## cyclo[CH(SiH3)CHCHCHCH](ads) → cyclo[CH(SiH2)CHCHCHCH](ads) + H(ads) over Si-terminated CoSi2 (111)
RPBE//rev-vdW-DF2 results
remark: not checked against measurements
reaction energy (each species adsorbed separately): -0.67 eV

## Y-doped wurtzite AlN with Y on 33.3% of cation sites, (0001) thin film under 0% biaxial strain, one quasirandom Al32Y16N48 supercell
r2SCAN+rVV10 results
volume per cation site: 25.05 Å³
c/a ratio: 1.545
mean internal parameter u: 0.3930
mean in-plane stress (positive if tensile): 0.0 GPa

## monoclinic HfO2, substitutional titanium on the hafnium site, spin state with total moment 0 μB for defect charge 0 and 1 μB for defect charge -1
HISS results
remark: this method missed its lab check
transition level above valence band (0/-1): 3.91 eV
transition level below conduction band (0/-1): 2.66 eV

## phosphosilicate glass (PSG) with P:Si = 1:8 (Si32P4O74 model), reaction P-O + HF → P-F + H-O of one molecule with one P-O bond, at a single typical bond 1.57 Å long, where the attacked phosphorus has 4 P–O bonds and the leaving oxygen has 1 O–P and 1 O–Si bonds 132° apart
r2SCAN on r2SCAN+rVV10 geometries results
remark: barely checked against measurements; the glass is a bond-switching model; other bonds change too; probably about 0.2 eV too low, to judge by coupled cluster on molecules; the highest of 2 saddles; the H passes by way of another atom; a higher saddle may lie on the way
transition-state energy (relative to the free gas and the empty glass): 1.04 eV
activation barrier (from the molecule's lowest state beside the bond): 1.26 eV

## bare Ru(0001) surface, reaction MoCl5 → MoCl4* + Cl* (dissociative adsorption), cell cross-section 1.01 nm² parallel to the surface
RPBE//r2SCAN+rVV10 results
remark: not checked against measurements
adsorption energy before reaction (negative if bound): -3.00 eV
reaction energy (from the separated reactants to the product, at the best site found): -3.45 eV

## aqueous conversion of [Bi(NH3)4(H2O)4]³⁺ (distorted dodecahedral, singlet) to [Bi(NH3)4(H2O)3]³⁺ (pentagonal bipyramidal, singlet), any H2O consumed or released counted as liquid water
r2SCAN-D4/SMD//B3LYP-D4 with no outer waters results
remark: not checked against measurements
standard Gibbs energy change at 25 °C: -0.3 kJ/mol

## amorphous InZnO_x (In/Zn = 1/1), O atom (bonded to 2 In and 2 Zn at 2.00 to 2.29 Å), defect-free quenched configuration #4
r²SCAN results
remark: such values missed their lab check; a learned potential made the glass
quadrupole coupling C_Q of ¹⁷O: -2.56 MHz
field-gradient asymmetry η: 0.74

## Rh in Fm-3m, [11-2]-oriented open step edge on the (111) face, unreconstructed, monatomic step, from vicinal (243), terrace width 8.0 Å
RPBE on rescaled PBEsol geometries results
remark: such dipoles came out smaller than the few measured ones
step dipole moment per period (positive if it lowers the work function): 0.352 D

## gas-phase reaction ZrCp2(NMe2)2 → ZrCp2(NMe2) + NMe2
PBE0-D3(BJ) results
remark: not checked against measurements
bond dissociation enthalpy at 298 K: 270.2 kJ/mol
reaction entropy at 298 K and 1 bar: 202 J/(mol K)

## reaction Ru(CO)(g) → Ru(g) + CO(g)
ωB97M-V//ωB97X-D3(BJ) results
remark: not checked against measurements; an atom's spin-orbit lowering may be too small
bond dissociation energy at 0 K: 1.91 eV

## hcp Re in P6_3/mmc
r²SCAN results
remark: not checked against measurements; the lattice has imaginary phonons at 295 K in one or more functionals
share of the Fermi surface area (open sheets): 72 %
share of the Fermi surface area (closed electron pockets): 8 %
share of the Fermi surface area (closed hole pockets): 19 %

## Heusler Cu2HfAl
GGA-PBEsol results
lattice constant a: 6.138 Å
expt.: a = 6.172 Å

## DB_In (back bonds to 2 P + 1 O) near the HfO2/InP interface on the In-terminated (001) face of InP, 0.9 Å into the InP from interface 2, the lower cation-terminated (001) face of InP against HfO2, total charge +1, reaction: In-H + H on an anion → bare In + H2
r²SCAN results
remark: one path at one site in one model; not checked against measurements
reverse barrier: 0.79 eV

## gas-phase ion-pair formation e⁻ + OEt → HCHO⁺ + CH3⁻ + e⁻, parent molecule: ethoxyl radical
r2SCAN-D4//ωB97X-D3(BJ) results
remark: not checked against measurements; a structure keeps a stray imaginary mode
thermochemical threshold energy at 0 K: 11.34 eV

## surface-bound Al(C2H5)2Br on aluminum-terminated Al3Ta(110)
RPBE//rev-vdW-DF2 results
remark: the same calculation in rev-vdW-DF2 missed its lab check; some starts fell apart, so it may be short-lived
adsorption energy (negative if bound): -0.55 eV
formation energy (against Al(s), HBr(g), CH4(g) and H2(g)): 1.58 eV

## pristine Mo(110), surface Mo atom (bonded to 10 Mo, and to B of the adsorbate; level with the adsorbate-free surface's top heavy atom) beside the adsorbed product of the step BH3 → BH2* + H*, at a coverage of 0.89/nm²
RPBE ΔSCF on r2SCAN+rVV10 geometries results
remark: its lab check passed, but had no case like this; the product may have lower forms
core-level Mo 3d5/2 binding energy (from the Fermi level, calibrated to one measured line): 227.72 eV
core-level Mo 3d5/2 binding-energy shift (relative to the substrate's own line): -0.18 eV